DFT results

crystal & space group & case & functional & remark & result & observed \\
\hline
monoclinic Fe$_{5}$Ni & C2/m, monoclinic & ε = +2.4% along [010], all other strain components zero & DFT-PBEsol & - & net magnetic moment 2.23 μB/atom & - \\
tetragonal SSiSn & P4/nmm, tetragonal & - & DFT-r2SCAN & - & volume 21.1 Å³/atom & - \\
cubic molybdenum & Im$\bar{3}$m, cubic & - & DFT-r2SCAN & - & volume 15.7 Å³/atom & volume 15.58 Å³/atom (diffraction) \\
Ta5AlSiC3 & R3m & - & SevenNet-l3i5 (machine-learned potential) & without LO-TO splitting & highest zone-center phonon frequency 588 cm-1 & - \\
Mg2CdZn3Se6 & P3m1 & - & mBJ & - & mean electron effective mass 0.23 m_e & - \\
Be3Al & P-6m2 & - & DFT-PBE & doubtful: it includes the strain energy of another functional's geometry & formation energy 0.34 eV/atom & - \\
InGa3Te4 & P3m1 & +0.5% uniaxial strain along [1-100] & PBE+D3(BJ) & - & lattice constant a 4.153 Å; lattice constant c 33.45 Å; density 5.565 g/cm³; mean distance to the nearest neighbour 2.629 Å; shortest distance from Ga to its first shell of neighbours 2.444 Å; longest distance from Ga to its first shell of neighbours 2.708 Å & - \\
orthorhombic lanthanum lutetium oxide & - & - & PBE0@PBE & - & calculated band gap 8.28 eV & optical gap 5.6 eV (perovskite) \\
Hf4SSe7 & Cm & - & PBE0@PBE & - & calculated band gap 1.70 eV & - \\
hexagonal calcium telluride & P6$_{3}$/mmc, hexagonal & - & DFT (LDA) & - & volume 37.3 Å³/atom & CaTe (Fm-3m): volume 31.93 Å³/atom (diffraction) \\
orthorhombic ordered Zr$_{0.5}$Ti$_{0.5}$O$_{2}$ & Cmmm, orthorhombic & ε_[100] = +2%, uniaxial & PET-OMat-S (machine-learned potential) & - & energy relative to the unstrained cell 4.745 meV/atom; uniaxial stress, positive in tension 6.357 GPa & - \\
rhombohedral ordered InGa$_{0.5}$Al$_{0.5}$Se$_{3}$ & R3, rhombohedral & ε_[11$\bar{2}$0] = -0.5%, uniaxial & DFT-PBE & - & mean transverse strain 0.173 % & - \\